compound & symmetry & system & experiment & theory & remark & volume [Å³/atom] \\
\hline
tetragonal ScCsTl$_{2}$F$_{6}$ & I4/m & - & - & DFT-PBEsol & - & 20 \\
purple plague (AuAl2) & Fm-3m & - & volume 18.00 Å³/atom (diffraction) & PET-OMat-S (machine-learned potential) & - & 18 \\
trigonal ordered SnS$_{1.25}$Se$_{0.75}$ & P3m1 & +0.8% biaxial strain parallel to (0001) & - & MACE-MPA-0+D3(BJ) (machine-learned potential) & - & 24 \\
hexagonal TiSrO$_{3}$ & P6$_{3}$/mmc & - & TiSrO3 (Pm-3m): volume 11.91 Å³/atom (diffraction) & DFT-PBEsol & - & 12 \\
rhombohedral BiKTe$_{2}$ & R$\bar{3}$m & +1.6% biaxial strain parallel to (0001) & - & DFT-PBE & - & 39 \\
orthorhombic W$_{2}$Ta & Fmmm & +1.2% biaxial strain parallel to (001) & - & EAM (force field) & - & 17 \\
hexagonal BiIn & P6$_{3}$/mmc & - & BiIn (P4/nmm): volume 29.88 Å³/atom (diffraction) & MACE-MPA-0 (machine-learned potential) & doubtful: it relaxed to a cell whose proportions differ from the given one's by over 8% & 32 \\
orthorhombic ZnSn$_{3}$O$_{4}$ & Pmm2 & - & - & MACE-MPA-0+D3(BJ) (machine-learned potential) & - & 18 \\
rhombohedral ordered Sc$_{0.6}$In$_{0.4}$N & R$\bar{3}$m & -2.4% biaxial strain parallel to (0001) & - & DFT-PBEsol & - & 11 \\
ZrRuSi & P-62m & -2% biaxial strain in the (0001) plane & unstrained ZrRuSi (P-62m): volume 15.78 Å³/atom (diffraction) & PET-OMAD-S (machine-learned potential) & - & 15 \\
trigonal PbSi$_{3}$C$_{2}$Ge$_{2}$ & P3m1 & pressurized to 4 GPa & - & GFN1-xTB (tight binding) & - & 17 \\
NaCl-type HgS & - & pressurized to 4 GPa & HgS (F-43m) at ambient pressure: volume 25.05 Å³/atom (diffraction) & DFT-PBEsol & - & 20 \\
tetragonal SnAl$_{3}$ & I4/mmm & - & - & DFT-r2SCAN & doubtful: it relaxed to a cell whose proportions differ from the given one's by over 8% & 19 \\
CsCl-type LiHg & Pm-3m & - & volume 17.76 Å³/atom (diffraction) & DFT-PBE & - & 19 \\
tetragonal B$_{4}$NPAs$_{2}$ & P$\bar{4}$2m & - & - & DFT-PBEsol & - & 11 \\
Ti3MoSi4 & Pmmm & -2.25% biaxial strain in the (010) plane & - & DFT (LDA) & - & 14 \\
K2Na3Ag3Se4 & Cm & +2% biaxial strain in the (001) plane & - & PET-OMat-S+D3(BJ) (machine-learned potential) & - & 27 \\
tetragonal GaInCu$_{2}$Se$_{4}$ & I$\bar{4}$ & - & - & DFT-r2SCAN & - & 23 \\
HgGeSe2 & Pmn21 & - & - & SCAN & doubtful: it relaxed to a cell whose proportions differ from the given one's by over 8% & 25 \\
tetragonal W$_{2}$PbCaO$_{8}$ & I$\bar{4}$ & pressurized to 15 GPa & - & r2SCAN+SOC & - & 12 \\
hexagonal ZnTe & P6$_{3}$mc & +0.5% biaxial strain parallel to (0001) & unstrained ZnTe (P63mc): volume 27.59 Å³/atom (diffraction) & Stillinger-Weber (force field) & - & 29 \\
rhombohedral CdPb$_{6}$Se$_{7}$ & R$\bar{3}$m & - & - & DFT-PBEsol & - & 27 \\
rhombohedral MnCdSeTe & R3m & uniaxial [0001] strain of +1% & - & DFT (LDA) & not the ground state & 28 \\
TlBiSe2 & R-3m & at 6 GPa & - & DFT-r2SCAN & - & 27 \\
monoclinic PtPdCo$_{2}$ & P2$_{1}$/m & - & - & EAM (force field) & - & 13 \\
rhombohedral MoNbCN & R3m & - & - & DFT-PBE & - & 11 \\
orthorhombic AlInPAs & Pmm2 & -0.75% biaxial strain parallel to (001) & - & DFT-PBEsol & - & 24 \\
InCl & Cmcm & -1.2% uniaxial strain along [010] & unstrained InCl (P213): volume 29.56 Å³/atom (diffraction) & PET-OMAD-S (machine-learned potential) & - & 28 \\
HfZrSiGe & Pm & +2% biaxial strain in the (001) plane & - & DFT-r2SCAN & - & 18 \\
rhombohedral NiCo$_{4}$Si$_{10}$ & R$\bar{3}$m & +1.6% biaxial strain parallel to (10$\bar{1}$0) & - & DFT-r2SCAN & - & 13 \\
orthorhombic ordered Hf$_{0.25}$Ti$_{0.75}$O$_{2}$ & Pmmm & - & - & GFN1-xTB (tight binding) & - & 10 \\
cubic Mn$_{2}$ZnTe$_{4}$ & Fd$\bar{3}$m & -0.8% biaxial strain parallel to (110) & - & SevenNet-l3i5 (machine-learned potential) & - & 27 \\